DFT results

Within PBEsol, CsInS₂ [R3̄m] is found to have a volume of 26.2 Å³ per atom.
In the lab, VF5 (Pnma) at ambient pressure shows a volume of 14.16 Å³/atom (diffraction). Within MACE-MPA-0+D3(BJ) (machine-learned potential), VF5 [Cc] (at 1 GPa) (remark: doubtful: it relaxed to a cell whose proportions differ from the given one's by over 8%) is found to have a volume of 16.5 Å³ per atom.
Within PET-OMat-S+D3(BJ) (machine-learned potential), LiYPtPb [F4̄3m] (remark: without LO-TO splitting) is found to have a highest zone-center phonon frequency of 315 cm⁻¹.
Within vdW-DF3-opt1, L10 PdZn is found to have a density of states within about 0.4 eV of the Fermi level of 0.321 states/eV per atom.
Within HISS, Sr₂Y [I4/mmm] is found to have a computed band gap of 0.00 eV.
Within LDA, stannite silver zinc tin sulfide is found to have a volume of 21.5 Å³ per atom.
CdAt₂ [P4₂/nmc] was studied in r²SCAN+D3(BJ) (remark: without LO-TO splitting), where its highest zone-center phonon frequency equals 154 cm⁻¹.
Be₂Cd₄SeTe₅ [P3m1] was studied in r2SCAN, where its density equals 5.495 g/cm³, its mean distance to the nearest neighbour equals 2.590 Å, its lattice constant a equals 4.363 Å, its lattice constant c equals 21.71 Å and its mean distance from the Be site to its 4 nearest neighbours equals 2.543 Å.